Computed values

NiCr2Te4 in C2/m, (001)-oriented surface, film thickness 17.9 Å by WC -> work function 4.57 eV
In4NPAs2 in R3m by DFT (PBEsol) -> density of states within about 0.2 eV of the Fermi level 0.092 states/eV per atom
vacancy-ordered double perovskite Cs2SnCl6 in Fm-3m by DFT (PBEsol) -> static dielectric constant 6.1
H4CoO2Cl2 in C2/m, Te substituting for Cl, 25% Te by WC (remark: doubtful: the moment doesn't fit the electron count, so bands are partly filled on this k-mesh) -> net spin moment of the cell 4.814 μB, largest spin moment on one atom 2.220 μB
CaYAgGe in C2/m by DFT (PBE) -> formation energy -0.50 eV per atom
Ga2TeSe in P63mc, 2D sheet, 2L by HSE06@PBE -> calculated smallest direct gap 1.657 eV; vs measured: GaTe0.5Se0.5 (alloy, monoclinic, C2/m): band gap = 1.8 eV (nanostructure, photoluminescence)
ZrTiSiGe in Pm, neutral interstitial carbon atom, pure-element reservoirs, 32-atom supercell by DFT (PBEsol) -> formation energy 1.67 eV
CaPbF4 in P21/m, (010) surface, 7.5 Å film by HSE06@PBE -> electron affinity 1.61 eV
Hf2S in P63/mmc, neutral S vacancy, 24-atom cell by DFT (PBE) -> density of states within about 0.4 eV of the Fermi level 0.479 states/eV per atom
InGaAl2N4 in I-4, (100)-oriented surface, film thickness 9.1 Å by DFT (PBE) -> calculated band gap 0.47 eV
RhPt in R-3m, substitutional nickel impurity at the platinum site, 25% Ni doping by r2SCAN meta-GGA -> density of states within about 0.4 eV of the Fermi level 1.286 states/eV per atom, spin polarisation near the Fermi level -13.94 %, largest spin moment on one atom 1.143 μB
In2GaSb3 in P3m1, (11-20)-oriented surface, film thickness 9.0 Å by DFT-LDA -> calculated smallest direct gap 0.837 eV